Calculated properties

## rocksalt NbN
LDA results
B0: 352 GPa
lab value: bulk modulus = 292 GPa (single crystal, from measured single-crystal elastic constants)

## ZrGeSi2O8 (C2)
rigid-ion Morse (force field) results
B0: 3 GPa

## CuAu-ordered Ga0.5Al0.5As (P-4m2)
GGA-PBE results
B0: 64 GPa

## theta-Ga2Cu (P4/mmm)
PET-OMat-S (machine-learned potential) results
B0: 72 GPa

## Li2MgPb (P63/mmc)
PW91 results
B0: 27 GPa

## rocksalt AlN
MACE-MPA-0 (machine-learned potential) results
B0: 249 GPa
lab value: bulk modulus = 295 GPa (powder, diamond anvil cell equation of state)

## ordered NaTa0.5Nb0.5O3 (P4/mmm)
GGA-PBE results
B0: 188 GPa

## TiO2 (P42/mnm), on the lattice of SnO2
GGA-PBE results
B0: 74 GPa
lab value: unstrained TiO2 (rutile, P42/mnm): bulk modulus = 211 GPa

## Ga4Al3N7 (R3m)
PET-MAD-S 1.6 (machine-learned potential) results
B0: 194 GPa

## ordered Cd0.5Zn0.5SiO3 (R3)
MACE-MPA-0 (machine-learned potential) results
B0: 105 GPa

## GaBAsSb (Pmm2)
GGA-PBEsol results
B0: 81 GPa

## cubic perovskite AgMgF3, on the lattice of NaMgF3
PBE+D3(BJ) results
B0: 95 GPa

## PbHgTe2 (P4/mmm), on the lattice of CdHgTe2
GGA-PBEsol results
B0: 81 GPa

## delafossite AgAlO2 (R-3m)
LDA results
B0: 188 GPa

## Ba3ZrSn2O9 (P-3m1)
r²SCAN results
B0: 161 GPa

## Sr3ZnFe2O6 (P4/mmm)
PET-OMat-S (machine-learned potential) results
B0: 92 GPa